Simulation summary

When rhombohedral K₂RbLaI₆ in #146 is calculated with SevenNet-l3i5 (machine-learned potential), the bulk modulus is 7 GPa. When rhombohedral Mg₂Zn₃S₄Se in #160 is calculated with HSE, the formation energy is -1.2 eV per atom. When rhombohedral KAgF₆ in #166 (at 4.5 GPa) is calculated with r²SCAN, the volume is 13 Å³ per atom. When orthorhombic ScGaAl₂N₄ in #65 (at 16 GPa) is calculated with HSE, the calculated band gap is 3.5 eV. When fcc Au (-0.75% uniaxial strain along [111]) is calculated with HSE, the volume is 18 Å³ per atom. Experimentally, unstrained Au (Fm-3m) has a volume of 16.88 Å³/atom (293 K, diffraction). We ran PET-MAD-S 1.6 (machine-learned potential) on GaAlBP3 in C2221 (remark: without LO-TO splitting) and found that its highest zone-center phonon frequency is 649 cm⁻¹. We ran vdW-DF-C09 on cubic Ba₂LaVO₆ in #225 and found that its calculated smallest direct gap is 1.600 eV. We ran r2SCAN+D3(BJ) on rhombohedral MgSnBr₆ in #148 (+3% biaxial strain in the (0001) plane, other dimensions held) (remark: without LO-TO splitting) and found that its highest zone-center phonon frequency is 216 cm⁻¹. When orthorhombic BaSrCoPdN in #74 is calculated with GGA-PBEsol, the volume is 21 Å³ per atom. When tetragonal LiCuGa₂Se₄ in #82 (+0.75% uniaxial strain along [110]) is calculated with r²SCAN (remark: without LO-TO splitting), the highest zone-center phonon frequency is 362 cm⁻¹. We ran GGA-PBEsol on YScCu2O2S2 in P4mm and found that its volume is 14 Å³ per atom. When tetragonal AgCuHgGeSe₄ in #82 (-1% biaxial strain in the (100) plane) is calculated with N12, the volume is 24 Å³ per atom. We ran LDA on cubic Cr₃Al in #223 and found that its density of states within about 0.2 eV of the Fermi level is 0.706 states/eV per atom. We ran GGA-PBEsol on rhombohedral Ge₇Si₃ in #160 (+1.6% biaxial strain in the (11-20) plane) and found that its volume is 22 Å³ per atom. We ran optB88-vdW on Ca2FeCo3Si2P2 in C2 (+2.4% biaxial strain in the (001) plane) and found that its density of states within about 0.2 eV of the Fermi level is 0.517 states/eV per atom, its energy relative to the unstrained cell is 11.28 meV/atom and its mean in-plane stress, positive in tension is 4.683 GPa. When Mg5STe4 in R3m is calculated with r²SCAN (remark: without LO-TO splitting), the highest zone-center phonon frequency is 367 cm⁻¹.